According to SOGGA, Ag3Cu2 [#12] has a volume of 14 Å^3/atom.

At the r²SCAN+D3(BJ)+SOC level, HgBaSe2 [#38] (+2% uniaxial deformation along [100]) shows a volume of 31 Å^3/atom. When unstrained HgBaSe2 (Pmc21) is measured, the volume is 30.76 Å³/atom (153 K, diffraction).

According to r²SCAN+rVV10, Ga2Ni8NbTi [#2] has a volume of 12 Å^3/atom.

At the DFT (r2SCAN) level, InWHf2 [#123] shows a volume of 20 Å^3/atom.

At the DFT (LDA) level, PbBrI [#166] (at 1 GPa) shows a volume of 34 Å^3/atom.

According to DFT (LDA), Zn2HgCdS4 [#82] has a volume of 21 Å^3/atom.

At the PBEsol+D3 level, Al4SrBaS4Se4 [#21] (at 2 GPa) shows a volume of 24 Å^3/atom.

At the SG4 level, SnY [#11] shows a volume of 27 Å^3/atom.